Computed values

ordered Sn₀.₂Si₀.₈C (R3m), (0001) in-plane biaxial strain of +4.5% / DFT (PBE) / theoretical bandgap energy 1.35 eV
LuFe₆Ge₃Si₃ (P6̄m2) / LDA (VWN) / theoretical bandgap energy 0.00 eV
In4TeSeS2 (P3m1), P3m1 order with 12% unlike pairs / PBE+D3(BJ) (remark: doubtful: the gap is so narrow that the bands may be crossed or inverted) / theoretical bandgap energy 0.10 eV
ZrSiO₄ (P2) / PBEsol0 / theoretical bandgap energy 7.21 eV; vs experiment: ZrSiO4 (I41/amd): band gap = 7.1 eV (estimate from synchrotron-excited luminescence spectra)
witherite (BaCO3) (Pnma) / HSE06@PBE / theoretical bandgap energy 6.42 eV
NaTaO₃ (Amm2) / hybrid DFT (HSE06) / theoretical bandgap energy 3.74 eV; vs experiment: NaTaO3 (orthorhombic, Pnma): band gap = 4.1 eV (direct)
PdNiGe₂ (Pmn2₁), +1% uniaxial deformation along [001] / DFT (PBEsol) / theoretical bandgap energy 0.00 eV
SnSi₅ (P3m1), in the GeSi₅ lattice / DFT (r2SCAN) (remark: doubtful: so small a gap may close between the k-points) / theoretical bandgap energy 0.02 eV